Na<sub>2</sub>MgGeTe<sub>4</sub> (space group I-4); DFT (PBEsol); volume: 33.5 Å³ per atom
HfCrSi<sub>2</sub>C<sub>4</sub> (space group P3m1); r2SCAN meta-GGA; volume: 11.9 Å³ per atom
BaSrSi<sub>4</sub> (space group F-43m); r2SCAN+D3(BJ); volume: 24.1 Å³ per atom
BaInCu<sub>2</sub> (space group R3m); SevenNet-l3i5 (machine-learned potential); volume: 25.9 Å³ per atom
LiGaGe (space group F-43m); HSE12s; volume: 17.7 Å³ per atom [experiment: LiGaGe (P63mc): volume 17.07 Å³/atom (diffraction)]
CsKTl<sub>2</sub>Pb<sub>2</sub> (space group P4mm); DFT-LDA; volume: 36.3 Å³ per atom
KIF6 (space group R-3); PET-MAD-S 1.6 (machine-learned potential); volume: 15.3 Å³ per atom
MgYAgAu (space group I4/mmm); DFT (PBEsol); volume: 20.1 Å³ per atom
ZrHfRu (space group I4mm); r2SCAN+SOC; volume: 18.7 Å³ per atom
rock-salt gallium(III) nitride (space group Fm-3m), under uniaxial strain of +2% in the [001] direction; DFT (PBEsol); volume: 9.5 Å³ per atom [experiment: unstrained GaN (P63mc): volume 11.52 Å³/atom (diffraction)]
Ti<sub>2</sub>Ni<sub>3</sub>Pd<sub>3</sub> (space group C222); HISS; volume: 13.1 Å³ per atom
CsAgBr<sub>2</sub> (space group P4/nmm); PBEsol+D3(BJ); volume: 32.1 Å³ per atom [experiment: CsAgBr2 (Cmcm): volume 33.86 Å³/atom (diffraction)]